Simulation summary

SnHfSe₄ (I4̄, No. 82), keeping the HfSnS₄ lattice / PBE0@PBE / calculated minimum direct band gap 2.907 eV
ZrSi2O6 (C222), -1.2% biaxial strain in the (001) plane / MS2 / calculated minimum direct band gap 5.554 eV
SnGeTi2O8 (P3) / HSEsol / calculated minimum direct band gap 5.413 eV
SiGe (Amm2) / PBE0 / calculated minimum direct band gap 1.803 eV
Ge₂Bi₂S₅, two-dimensional crystal / PBEsol / calculated minimum direct band gap 0.747 eV
ordered In₀.₅Ga₀.₅N (P3m1, No. 156) / r²SCAN+rVV10 / calculated minimum direct band gap 0.650 eV; vs experimental value: In0.5Ga0.5N (alloy, wurtzite, P63mc): band gap = 1.75 eV (film, 295 K, optical absorption)
In8Te4Se3S, sheet, +1.5% biaxial strain in its plane / PBE0@PBE / calculated minimum direct band gap 2.454 eV
Sn₃Ge₅S₄Se₄, two-dimensional crystal / HSE06 / calculated minimum direct band gap 1.276 eV
PbSi9 (I-4), +3.6% shear strain between [110] and [001] / PBEsol / calculated minimum direct band gap 0.891 eV
GeBi₂Te₄ (R3̄m, No. 166) / LDA / calculated minimum direct band gap 0.357 eV; vs experimental value: band gap = 0.2 eV
Sr₂BaP₂O₈ (R3̄m, No. 166), ε_biax = +4.5% in the (0001) plane / PBE / calculated minimum direct band gap 5.057 eV
diamond cubic Si (Fd-3m) / rSCAN / calculated minimum direct band gap 2.742 eV; vs experimental value: smallest direct gap = 3.48 eV